Simulation summary

We ran vdW-DF2 on TlInP2Se6 in P-1, no. 2 and found that its calculated Eg is 0.89 eV. When Fe4O5 in Cmcm is calculated with r²SCAN+D4 (remark: in its own antiferromagnetic order), the total magnetic moment per atom is 0.00 Bohr magnetons per atom. Experimentally, CuS (P63/mmc) has a formation enthalpy of -53.1 kJ/mol (298 K). When hexagonal CuS is calculated with RPBE, the heat of formation is -0.14 eV/atom. Experiment gives TiB2 (P6/mmm) a cohesive energy of 435 kcal/mol (298 K). We ran DFT-r2SCAN on AlB2-type TiB2 in P6/mmm and found that its cohesive energy E_coh is 6.79 eV/atom. Experimentally, Sr (Fm-3m) has a volume of 56.32 Å³/atom (diffraction). When Sr in Fm-3m, no. 225 is calculated with HSEsol, the atomic volume is 54.9 Å3/atom. When vuorelainenite (MnV2O4) is calculated with r²SCAN+U, the calculated Eg is 1.35 eV. As measured, Ni2SiO4 (Pnma) has an ordered moment of 2.08 μB (for Ni, 2 K, neutron powder diffraction). We ran PBE+D3 on Ni2SiO4 in Fd-3m (remark: D3 may have made this false) and found that its spin contribution to the Ni magnetic moment is 1.55 μ_B. We ran PBE+D3 on LiZnPO4 in Cc, no. 9 and found that its lattice parameter along the a axis is 17.312 Å, its cell length b is 9.749 Å, its lattice parameter c is 17.077 Å and its β is 111.25 °. We ran r²SCANh on phenacite-type Ge3N4 and found that its atomic volume is 12.2 Å3/atom. Experiment gives Cs2Ag2TiS4 (P42/mcm) an optical gap of 2.44 eV (at an unstated temperature, from optical measurements). When Cs2Ag2TiS4 in P42/mcm (on the r2SCAN+rVV10 structure) is calculated with HISS, the calculated Eg is 2.66 eV. When BaV2O6·H2O in P212121, no. 19 is calculated with rVV10, the lattice parameter along the a axis is 7.410 Å, the cell length b is 9.049 Å and the lattice parameter c is 9.791 Å. As measured, MnO (Fm-3m) has a band gap of 3.9 eV. When rock-salt MnO (on the r2SCAN+U structure) is calculated with LAK, the calculated Eg is 1.98 eV. In experiments on ZrN (Fm-3m), the cohesive energy is 7.52 eV per atom (NaCl type). When rock-salt ZrN in Fm-3m is calculated with r²SCAN+rVV10, the cohesive energy E_coh is 7.41 eV/atom. Experiment gives Rb3Ta2AsS11 (Cc) an optical gap of 2.21 eV (powder, electronic absorption spectroscopy). When Rb3Ta2AsS11 in Cc, no. 9 (on the r2SCAN+rVV10 structure) is calculated with evGW0, the calculated Eg is 3.52 eV. When CaGa2O4 (Pna21) is measured, a = 10.189, b = 7.725, c = 9.032 Å (diffraction, on the paper's own axes). When CaGa2O4 in Pna21 is calculated with DFT-PBE, the lattice parameter along the a axis is 10.433 Å, the cell length b is 7.860 Å and the lattice parameter c is 9.263 Å. We ran vdW-DF-cx on CrCl2 in Pnnm (remark: in its own antiferromagnetic order) and found that its total magnetic moment per atom is 0.00 Bohr magnetons per atom. In the lab, NdAlO3 (R-3c) shows a formation enthalpy of -1794.1 kJ/mol (perovskite, 298 K). When NdAlO3 perovskite in R-3c, no. 167 is calculated with revPBE, the heat of formation is -3.04 eV/atom. Measurements on Sn2S3 (Pnma) find a formation enthalpy of -63 kcal/mol (298 K). We ran BEEF-vdW, with its ensemble's spread on ottemannite Sn2S3 and found that its heat of formation is -0.44 eV/atom. As measured, ScNi (Pm-3m) has a formation enthalpy of -89.3 kJ/mol (give or take 0.024, by direct synthesis calorimetry). We ran BEEF-vdW, with its ensemble's spread on ScNi in Pm-3m and found that its heat of formation is -0.53 eV/atom. In experiments on Ba2YInTe5 (Cmc21), the volume is 35.49 Å³/atom (153 K, diffraction). When Ba2YInTe5 in Cmc21, no. 36 is calculated with SCAN, the atomic volume is 37.0 Å3/atom. In the lab, ZrSnS3 (Pnma) shows a band gap of 1.16 eV (powder, optical measurement). When ZrSnS3 in Pnma, no. 62 is calculated with SCAN, the calculated Eg is 1.23 eV. When Cs2AgBiBr6 (Fm-3m) is measured, a = 11.271 Å (double perovskite). We ran r²SCAN+D3 on Cs2AgBiBr6 in Fm-3m and found that its lattice parameter along the a axis is 11.268 Å. In the lab, Pb7Bi4Se13 (C2/m) shows a volume of 28.43 Å³/atom (100 K, diffraction). When Pb7Bi4Se13 in C2/m, no. 12 is calculated with revPBE, the atomic volume is 31.8 Å3/atom. In the lab, LaBr3 (P63/m) shows a = 7.971, c = 4.522 Å. When hexagonal LaBr3 is calculated with r²SCAN+D3, the lattice parameter along the a axis is 7.976 Å and the lattice parameter c is 4.513 Å.